Calculated properties

GGA-PBEsol gives L12 Cu3Ag a lowest optical phonon frequency at Γ (imaginary shown as negative) of 134.4 cm^-1.
HSE predicts that Na4C4P3N (Amm2) has a theoretical Eg of 3.4 eV.
r2SCAN+rVV10 gives ZrSnTe4 (Imm2) a heat of formation of -0.6 eV per atom.
LDA gives FeZn6Ga6 (C2/m) a magnetization M of 0.0 μ_B/atom.
r²SCAN predicts that indium β-alumina (InAl11O17) (+2% biaxial strain in the (10-10) plane) has a unit-cell parameter c of 23.31 angstrom, a ρ of 3.560 g cm⁻³, an average nearest-neighbor distance ⟨dNN⟩ of 1.841 angstrom, a distance from aluminum to the closest atom in its first coordination shell of 1.744 angstrom, a longest Al–neighbour distance in the first coordination sphere of 2.084 angstrom and a strain perpendicular to the (10-10) plane of -1.138 %. In the lab, unstrained InAl11O17 (beta alumina, P63/mmc) shows a = 5.599, c = 22.9 Å (ideal formula; beta alumina normally has excess cation).
r²SCAN gives ordered Hf2.5Zr0.5C2N (C2/m) a heat of formation of -1.5 eV per atom.
HSE predicts that Mg2Sn4CN (P-3m1) has a theoretical Eg of 0.0 eV.
r²SCAN gives Cd5Zn2Se3Te4 (R3m) (+3.38% shear strain between [1-100] and [11-20]) an average nearest-neighbor distance ⟨dNN⟩ of 2.656 angstrom, a distance from tellurium to the closest atom in its first coordination shell of 2.642 angstrom and a longest Te–neighbour distance in the first coordination sphere of 2.837 angstrom.
HSE gives C4H12I4N2 (P-1) (at 6 GPa) a lattice constant a of 6.109 angstrom, a cell length b of 6.925 angstrom, a unit-cell parameter c of 7.655 angstrom, a ρ of 3.867 g cm⁻³, an average nearest-neighbor distance ⟨dNN⟩ of 1.352 angstrom and a distance from carbon to the closest atom in its first coordination shell of 1.082 angstrom. In experiments on C4H12I4N2 (P-1), a = 6.515, b = 7.495, c = 8.13 Å (single crystal, 295 K, single-crystal X-ray diffraction, on the paper's own axes).
r²SCAN predicts that ordered Zn0.5Cd0.5Te (P-4m2) (+3% uniaxial strain along [110]) has an average lateral strain of -1.097 %.
CHGNet 0.3.0 (machine-learned potential) predicts that rock-salt LaN (Fm-3m) has a polycrystalline P-wave velocity of 5.322 km/s, a polycrystalline shear wave velocity of 2.281 km/s and an elastic Debye temperature θD of 289.8 K. Experiment gives it a Debye temperature of 300 K (B1, calorimetric, computed per mole of metal atoms, not per mole of all atoms, low-temperature specific heat).
RS-DDH gives KMg4PAs2 (P4/mmm) (at 4 GPa) a theoretical direct band gap of 1.659 eV.
EAM (force field) predicts that Co4AgPd (P4/mmm) has a bulk elastic modulus of 164 GPa.
GGA-PBEsol gives HfTiO4 (P212121) a volume per atom of 12 Å³ per atom.
PET-OMAD-S (machine-learned potential) predicts that Ba2Ag2Zn4GaPb (C2) (-0.8% uniaxial strain along [010]) has a total energy per atom referenced to zero strain of 0.188 meV atom⁻¹ and a uniaxial stress (+ tensile, − compressive) of -0.306 GPa.
HSE predicts that Mn2CrGeS6 (R3) (+1.5% uniaxial strain along [0001]) has an electronic DOS in a window of about ±0.2 eV centered on the Fermi energy of 0.154 states/eV per atom, a spin polarisation near the Fermi level of 45.34 % and a max. atomic spin moment ms of 3.826 μ_B.